Computed values

We ran r2SCAN, of the electrons alone on orthorhombic RaPb2F6 (space group No. 71) and found that its birefringence magnitude is 0.003 and its RI is 1.695. We ran r2SCAN on Rb2Ge2O5 (space group R32) and found that its calculated energy band gap is 3.80 eV. When orthorhombic GaAlSe3 (space group No. 36) is calculated with HSE06+D3, the ΔH_f is -0.84 eV/atom. When ordered chalcopyrite zinc tin diphosphide is calculated with r2SCAN, the electronic part of the relative permittivity (ε_el) is 10.56, the minimum optical phonon frequency at q = 0 is 86 cm-1 and the ω_max(Γ) with LO–TO splitting is 360 cm-1. As measured, ZnSnP2 (I-42d) has an electronic permittivity of 8.08 (chalcopyrite, 300 K). When monoclinic Sr2Sb2O2S3 (space group No. 12) is calculated with HSE06, the calculated lowest direct bandgap is 1.74 eV. As measured, Sr2Sb2O2S3 (P21/c) has a band gap of 2.44 eV (powder, diffuse reflectance). We ran PBEsol on Ca2Pd3Ge (space group R-3m) and found that its electrical resistivity of a square nanowire 8 nm wide at 300 K is 19.7 micro-ohm cm. We ran r2SCAN on tetragonal beryllium monoxide (BeO) (space group No. 136) and found that its electronic part of the relative permittivity (ε_el) is 2.88, its wavenumber of the softest optical phonon is 189 cm-1, its ω_max(Γ) with LO–TO splitting is 1171 cm-1 and its polar coupling factor 1/ε(∞) − 1/ε(0) is 0.200. Experimentally, BeO (P63mc) has an electronic permittivity of 3 (optical dielectric constant). We ran r2SCAN on ZnIn3 (space group R-3m) and found that its ρ_calc is 7.14 g/cm³, its cohesive energy per atom is 2.12 eV/atom and its N(E_F) is 0.37 per eV per atom. When KWO2N (space group Pmc21) is calculated with r2SCAN+rVV10, the ΔH_f is -1.80 eV/atom. When rhombohedral YThSbTe (space group No. 160) is calculated with r2SCAN, the ρ_calc is 7.67 g/cm³, the decomposition energy ΔE_d (compound minus competing phases) is 37 meV/atom, the cohesive energy per atom is 5.02 eV/atom and the N(E_F) is 0.63 per eV per atom. We ran r2SCAN on SrScHO2 (space group P4/mbm) and found that its V/N is 13.0 Å3/atom. When orthorhombic HfNiP (space group No. 62) is calculated with r2SCAN, for the best-conducting or the mean polarisation (remark: above a zero of ε1 at 0.78 eV that is too damped to count), the lowest plasmon energy (best-conducting or mean polarization) is 20.76 eV. We ran r2SCAN, of the electrons alone, at long wavelengths on Mg3WO6 (space group R3) and found that its RI is 1.959 and its birefringence magnitude is 0.019. When cubic CaInSn3Sb3 (space group No. 221) is calculated with r2SCAN+rVV10, the calculated energy band gap is 0.00 eV. We ran r2SCAN, of the electrons alone, at long wavelengths on triclinic Na3Sc(BO3)2 (space group No. 2) and found that its RI is 1.685 and its birefringence magnitude is 0.134. When LaBi3S6 (space group Pmn21) is calculated with HSE06, the calculated lowest direct bandgap is 2.06 eV and the calculated SOC-corrected band gap is 1.43 eV.